Computed values

Compound & Space group & System & observed & Theory & Remark & Result \\
\hline
Ti3Mo3Al2C4 & P3m1 & - & - & SevenNet-l3i5 (machine-learned potential) & - & average volume per atom 12.6 Å³/atom \\
9R Li & R-3m & [0001] axis strained uniaxially by +1% & - & PET-MAD-S 1.6 (machine-learned potential) & - & frequency of the lowest Γ-point optical mode (negative values denote imaginary frequencies) 106.8 cm⁻¹ \\
Mn2Ta2O7 & Fd-3m & -0.8% (001) biaxial strain & - & PBE & not the ground state & theoretical density 7.084 g cm⁻³; mean nearest-neighbour (NN) spacing 2.041 Å; shortest Mn–X distance (X in the first shell) 2.231 Å; longest center-to-vertex distance in the Mn coordination polyhedron 2.231 Å; ε_⊥ (normal to the (001) plane) 0.543 % \\
Li3ScAs2Mo2O14 & P-1 & in the Li3AlAs2Mo2O14 lattice & - & r2SCAN0 & - & calculated energy band gap 5.54 eV \\
TaZrSi2 & R-3m & - & - & PBEsol & - & heat of formation -0.44 eV atom⁻¹ \\
In2BAlSb4 & P-4m2 & - & - & MACE-MPA-0 (machine-learned potential) & - & frequency of the lowest Γ-point optical mode (negative values denote imaginary frequencies) 40.77 cm⁻¹ \\
RuPd3 & P-6m2 & at 2 GPa & - & LDA & - & density of states at the Fermi level 1.492 states/eV per atom \\
Ru2SnSeS2 & Pc & [010] axis strained uniaxially by +3% & - & PBEsol & - & a-axis length 6.076 Å; lattice parameter b 6.202 Å; c 6.059 Å; theoretical density 7.266 g cm⁻³; mean nearest-neighbour (NN) spacing 2.365 Å; shortest S–X distance (X in the first shell) 2.263 Å \\
L10 NiFe & - & - & - & MACE-MPA-0 (machine-learned potential) & - & frequency of the lowest Γ-point optical mode (negative values denote imaginary frequencies) 167.7 cm⁻¹ \\
corundum-type V2O3 & R-3c & +1.5% uniaxial strain along [0001] & unstrained V2O3 (R-3c): volume 9.86 Å³/atom (diffraction) & PET-OMat-S (machine-learned potential) & - & average volume per atom 10.8 Å³/atom \\
TbAg2Ga & Fm-3m & -2.4% uniaxial strain along [001] & - & SCAN & - & average DOS within approximately ±0.2 eV of the Fermi level 1.427 states/eV per atom; average electron speed at the Fermi level 1.804 10⁵ m/s; spin polarization ratio near the Fermi energy -80.61 %; largest atomic spin magnetic moment 5.865 Bohr magnetons \\
ordered PbSe0.125Te0.875 & C2/m & [010] axis strained uniaxially by +0.8% & - & PBE & - & average volume per atom 34.8 Å³/atom \\
Pd8Pb3Si & P-6m2 & - & - & LDA & - & average DOS within approximately ±0.4 eV of the Fermi level 0.486 states/eV per atom \\
Ge2PBr & - & free-standing 2D crystal, uniaxial strain of -1.2% parallel to the shortest primitive vector & - & PBE & - & in-plane strain perpendicular to the loading direction 0.379 % \\
α-NaVO3 & - & -0.5% (100) biaxial strain & NaVO3 (C2/c): a = 10.543, b = 9.458, c = 5.876 Å (powder XRD, on the paper's own axes); unstrained NaVO3 (α, monoclinic, C2/c): density 2.91 g/cm³ (single crystal, directly measured) & PBEsol & - & a-axis length 10.69 Å; lattice parameter b 9.495 Å; c 5.869 Å; theoretical density 2.888 g cm⁻³; mean nearest-neighbour (NN) spacing 1.815 Å; shortest O–X distance (X in the first shell) 1.642 Å \\
Co3PdB2 & Fmm2 & [001] axis strained uniaxially by +3% & - & RPBE & - & net magnetic moment μ 0.56 μB per atom \\
MnS & P6_3/mmc & - & MnS (α, Fm-3m): ordered moment 5 μB (for Mn, low temperature, neutron diffraction) & MS2 & not the ground state & density of states at the Fermi level 0.571 states/eV per atom; average electron speed at the Fermi level 3.362 10⁵ m/s; spin polarization ratio near the Fermi energy 33.38 %; largest atomic spin magnetic moment 4.245 Bohr magnetons \\
InAl3O6 & Cm & - & - & MACE-MPA-0 (machine-learned potential) & without LO-TO splitting & highest phonon wavenumber at q = 0 (without LO–TO splitting) 799 cm⁻¹ \\
Ga6AlP7 & R3m & +3% uniaxial strain along [11-20], other dimensions held & - & PBE & - & harmonic mean of the directional hole effective masses 0.207 m_0; strain energy 8.204 meV/atom; longitudinal stress in uniaxial tension (+) or compression (−) 4.249 GPa \\
PdNiSi2 & Pmc2_1 & - & - & PBE & - & heat of formation -0.51 eV atom⁻¹ \\
AlSc2N3 & Immm & +0.5% uniaxial strain along [001] & - & PET-MAD-S 1.6 (machine-learned potential) & - & average volume per atom 10.4 Å³/atom \\
Mg2MoAs2F & P-6m2 & - & - & PBE & - & average volume per atom 19.0 Å³/atom \\
CsRbZrF6 & P-3m1 & [1-100] axis strained uniaxially by +0.75% & - & PBE & doubtful & CBM effective mass 3.71 m_0 \\
ordered In0.5Ga0.5P0.75As0.25 & Pm & - & - & PBE & - & average volume per atom 24.2 Å³/atom \\
Li3AuO & Pm-3m & - & - & SevenNet-0 (machine-learned potential) & - & heat of formation -1.11 eV atom⁻¹ \\
paraelectric LiNbO3 & - & -4.5% (0001) biaxial strain & unstrained LiNbO3 (trigonal, R3c): band gap 4.0 eV & revPBE & - & calculated energy band gap 2.64 eV \\
CaCd2ZnO4 & Pm & - & - & SevenNet-0 (machine-learned potential) & - & heat of formation -1.58 eV atom⁻¹ \\
wurtzite MgO & P6_3mc & - & MgO (Fm-3m): volume 9.34 Å³/atom (diffraction) & rigid-ion Morse (force field) & - & average volume per atom 12.1 Å³/atom \\
CsCl-type CoFe & - & - & volume 11.66 Å³/atom (diffraction) & r2SCAN & - & average volume per atom 11.5 Å³/atom \\
Ti2VCN2 & P-3m1 & - & - & r2SCAN & doubtful & average DOS within approximately ±0.2 eV of the Fermi level 0.458 states/eV per atom \\
AgSbOS & P3m1 & - & - & MACE-MPA-0 (machine-learned potential) & - & average volume per atom 19.7 Å³/atom \\
Ge11C & Cm & - & - & PET-OMAD-S (machine-learned potential) & - & Θ_D (elastic) 337.0 K \\